DFT results

Formula; Symmetry; Functional; Remark; Result; measured
LiCoF4; P21/c; PBE; not the ground state; "a-axis length 5.529 Å; unit-cell parameter b 4.786 Å; cell length c 5.635 Å"; a = 5.435, b = 4.653, c = 5.539 Å (170 K, neutron powder diffraction, on the paper's own axes)
HfSrSb2Te2; #99; r²SCAN; -; "a-axis length 4.251 Å; cell length c 9.502 Å"; -